Calculated properties

Within DFT (PBEsol), Mn2CoRu3Sn2 [Fmmm] is found to have a formation energy of 0.00 eV/atom.
Ca3ZnO4 [Cmmm] (-2.4% uniaxial strain along [001], other dimensions held) was studied in DFT (PBEsol) (remark: without LO-TO splitting), where its highest Γ-point phonon frequency equals 531 cm-1.
Within HSE06 hybrid DFT, Sn$_{5}$Ni$_{4}$Ge$_{3}$ [P$\bar{4}$3m, cubic] is found to have a bulk modulus of 104 GPa.
Cu3Ni [Pmm2] was studied in DFT (PBEsol), where its electron-phonon mass enhancement parameter λ equals 0.116 and its electronic mean free path at T = 300 K equals 23.80 nm.
AlB2-type HfB2 [P6/mmm] was studied in rev-vdW-DF2, where its average DOS within approximately ±0.2 eV of the Fermi level equals 0.099 states/eV per atom.
Pd$_{2}$SrRaO$_{6}$ [P3m1, trigonal] was studied in MS1, where its volume equals 15.3 Å^3/atom.
V$_{2}$Nb [Fd$\bar{3}$m, cubic] was studied in DFT (PBEsol), where its bulk modulus equals 199 GPa.
LaCaPTe [R3m, rhombohedral] was studied in MVS, where its computed lowest direct bandgap equals 1.940 eV.
TiSnSe$_{2}$Te$_{2}$ [P3m1, trigonal] was studied in rVV10, where its frequency of the lowest Γ-point optical mode (negative values denote imaginary frequencies) equals 18.97 cm-1.
MoCuF$_{6}$ [R$\bar{3}$, rhombohedral] was studied in PBEsol+SOC, where its average DOS within approximately ±0.2 eV of the Fermi level equals 0.708 states/eV per atom, its largest atomic spin magnetic moment equals 1.158 Bohr magnetons and its maximum absolute m$_{orb}$ over all atomic sites equals 0.143 Bohr magnetons.
Within DFT-LDA, BiYO$_{2}$I$_{2}$ [P4mm, tetragonal] is found to have a formation energy of -2.25 eV/atom.
hafnium(IV) chloride [I$\bar{4}$2m, tetragonal] was studied in r2SCAN+D3(BJ), where its computed electronic band gap equals 5.25 eV.
Within DFT-LDA, La$_{4}$Se$_{3}$O$_{4}$ [Amm2, orthorhombic] (-0.8% equibiaxial strain in (010)) is found to have a volume of 20.0 Å^3/atom. Experiment gives unstrained La4Se3O4 (Amm2) a volume of 21.19 Å³/atom (diffraction).
Within r2SCAN meta-GGA, Mg$_{4}$SeTe$_{3}$ [R3m, rhombohedral] (-1.6% equibiaxial strain in (0001)) is found to have an ε$_{⊥}$ (normal to the (0001) plane) of 1.227 %.
PtBe$_{5}$ [F$\bar{4}$3m, cubic] (-2.4% equibiaxial strain in (001)) was studied in AM05, where its strain-induced change in total energy equals 15.20 meV per atom and its mean in-plane stress σ$_{∥}$ (positive = tensile) equals -12.11 GPa.
RbCsHCl [R3m, rhombohedral] (+1.6% biaxial strain parallel to (0001), zero out-of-plane strain) was studied in HSE06 hybrid DFT, where its mean nearest-neighbour (NN) spacing equals 3.251 Å, its minimum first-shell coordination distance d$_{min}$ of Rb equals 3.198 Å and its longest Rb bond length in the first coordination shell equals 3.329 Å.
NiRhLa [Imma, orthorhombic] was studied in r2SCAN meta-GGA, where its calculated density equals 9.559 g/cm^3, its mean nearest-neighbour (NN) spacing equals 2.737 Å, its a-axis length equals 5.098 Å, its b-axis lattice constant equals 5.516 Å, its lattice parameter c equals 7.425 Å and its mean distance d$_{avg}$ of the 6 nearest atoms from the Rh site equals 2.680 Å.
Within DFT-LDA, Cd2Sn4Se5Te [P3m1] (on the lattice of Pb2Sn4Se5Te) is found to have an average DOS within approximately ±0.4 eV of the Fermi level of 0.131 states/eV per atom.
Al$_{5}$CuMoNb [Pmm2, orthorhombic] was studied in DFT (PBEsol) (remark: without LO-TO splitting), where its highest Γ-point phonon frequency equals 397 cm-1.
NiO2 [P63mc] was studied in vdW-DF-cx (remark: doubtful: it relaxed to a cell whose proportions differ from the given one's by over 8%), where its volume equals 9.6 Å^3/atom.
Al3PAs2 [I-4m2] (+1.6% biaxial strain in the (110) plane, other dimensions held) was studied in GFN1-xTB (tight binding) (remark: without LO-TO splitting), where its highest Γ-point phonon frequency equals 384 cm-1.
SbS$_{2}$ [C2/m, monoclinic] was studied in PET-MAD-S 1.6+D3(BJ) (machine-learned potential), where its max. Γ phonon freq. (computed cell) equals 466.6 cm-1.
Within HSE06 hybrid DFT, InRh$_{2}$Fe [P4/mmm, tetragonal] (uniaxial strain ∥ [100]: -1.5%) is found to have an average DOS within approximately ±0.2 eV of the Fermi level of 0.169 states/eV per atom, a spin polarisation near the Fermi level of 51.77 %, a largest atomic spin magnetic moment of 3.743 Bohr magnetons, a strain-induced change in total energy of 2.293 meV per atom and a stress along the uniaxial loading direction (positive for tension) of -3.265 GPa.
Bi$_{2}$As$_{3}$P$_{3}$S$_{12}$ [Pm, monoclinic] was studied in DFT-LDA, where its CBM effective mass equals 0.28 m_e.
BaAl2Se2Te2 [Cccm] (-1% uniaxial strain along [100]) was studied in HSE06 hybrid DFT, where its computed electronic band gap equals 2.93 eV.
Sn$_{2}$PbSrO$_{6}$ [R3, rhombohedral] was studied in r2SCAN+rVV10, where its formation energy equals -2.07 eV/atom.
Within PET-OMat-S+D3(BJ) (machine-learned potential), IrRbLiKH$_{6}$ [F$\bar{4}$3m, cubic] is found to have a formation energy of -0.29 eV/atom.
Within DFT (PBEsol), PbMn$_{3}$ [Fm$\bar{3}$m, cubic] (remark: not the ground state) is found to have a frequency of the lowest Γ-point optical mode (negative values denote imaginary frequencies) of 156.2 cm-1.
Ag$_{2}$CaGe$_{2}$ [I4/mmm, tetragonal] (uniaxial strain ∥ [110]: -2%) was studied in DFT (PBEsol) (remark: without LO-TO splitting), where its highest Γ-point phonon frequency equals 261 cm-1.
Within DFT (PBEsol), GaLaSe$_{2}$ [Pmc2$_{1}$, orthorhombic] (remark: doubtful) is found to have an average high-frequency dielectric constant of 13.60 and a static refractive index n(0) averaged over directions of 3.688.
Within r2SCAN meta-GGA, B2NAs [P-4m2] (at 2.5 GPa) (remark: without LO-TO splitting) is found to have a highest Γ-point phonon frequency of 869 cm-1.
SnInTe$_{3}$ [P$\bar{3}$1m, trigonal] was studied in r2SCAN+D3(BJ), where its volume equals 34.5 Å^3/atom.